At the WC level, Cd replacing Cu (Cd_{Cu}) in copper(I) nitrate (CuNO₃) in R-3c, #167 (1 in 8) (remark: doubtful: it includes the strain energy of another functional's geometry) shows a substitutional energy of -0.51 eV. At the DFT-r2SCAN level, a GaAuSe₂(0 1 0) slab in Pna2₁, #33 (12.8 Å film) shows a calculated energy band gap of 2.17 eV. According to DFT-HSE06, a RhBaGe₃(1 0 0) slab in I4mm, #107 (4.5 Å film) has a vacuum work function of 3.46 eV. According to DFT-r2SCAN, double perovskite NiMoBa₂O₆ in Fm-3m, #225 (remark: not the ground state) has a maximum local spin moment of 1.704 Bohr magnetons. Measurements on NiMoBa2O6 (Fm-3m) find an ordered moment of 2.04 μB (for Ni, by neutron diffraction, on a powder).